Calculated properties

rev-vdW-DF2 gives MnNiP2S6 [C2] (+2.4% biaxial strain in the (001) plane) a highest spin moment of any atom of 4.117 μ_B, an E(ε) − E(0) of 9.749 meV atom⁻¹ and a direction-averaged in-plane stress σip (positive for tension) of 3.411 GPa.
In experiments on V4GaS8 (R3m), the ordered moment is 0.3 μB (for V, the larger of two sites' moments, at 1.5 K, by neutron diffraction, on a powder). PBEsol gives V4GaS8 [F-43m, no. 216] (+2.4% strain applied along the [001] axis) a highest spin moment of any atom of 1.071 μ_B.
PBEsol predicts that WTiSi2 [R-3m, no. 166] has an a of 3.501 Å, a unit-cell edge length c of 17.73 Å, a density of 7.621 g/cc and an average nearest-neighbor distance of 2.500 Å.
r2SCAN gives Pb2ZrTiO6 [Pmm2, no. 25] (+3% (001) biaxial strain) (remark: doubtful: the cells may differ in a second way, such as a distortion that only some of them made, so their differences needn't come from the stated change) an electron effective mass of 1.04 mₑ.